Simulation summary

orthorhombic lithium metagermanate in Cmc2_1 was studied in r²SCAN0, where its volume equals 10.4 Å³ per atom. Experimentally, Li2GeO3 (Cmc21) has a volume of 10.66 Å³/atom (diffraction).